Computed values

Crystal & Symmetry & Case & lab value & Method & Remark & Result \\
\hline
Hf$_2$ZrS$_4$Te$_2$ & P$\bar{3}$m1 & - & - & vdW-DF3-opt2 & - & calculated electronic band gap 0.00 eV \\
RbYIn2Br6 & R3 & on the lattice of RbYIn2Cl6 & - & HSE06 hybrid DFT & - & mean distance to the closest neighbouring atom 2.890 Å; mean first-shell distance at the Br site 2.768 Å \\
MgCu$_2$SiSSe$_3$ & Cm & biaxially strained by +1.6% in the (001) plane & - & SCAN+rVV10 & - & calculated electronic band gap 1.30 eV \\
C$_{30}$H$_{12}$O$_4$ & P$\bar{1}$ & under 4 GPa & C30H12O4 (P-1): optical gap = 2.2 eV (film, UV-vis absorption onset) & Hartree-Fock & - & calculated minimum direct band gap 6.147 eV \\
RuGe & Pnma & - & - & DFT (PBEsol) & - & mean atomic volume 14.5 Å3/atom \\
Xe & Im-3m & - & - & HSE06+D3 & doubtful: the cell may not be fully relaxed & mean atomic volume 72.8 Å3/atom \\
ordered MgS$_{0.25}$Te$_{0.75}$ & P3m1 & - & - & DFT (PBEsol) & - & formation energy per atom -0.93 eV/atom \\
Nb5B6 & Cmmm & +1.5% uniaxial strain along [010] & - & CHGNet 0.3.0 (machine-learned potential) & - & strain-induced change in total energy 1.266 meV atom⁻¹; σ$_{uniaxial}$ (tensile > 0) 2.361 GPa \\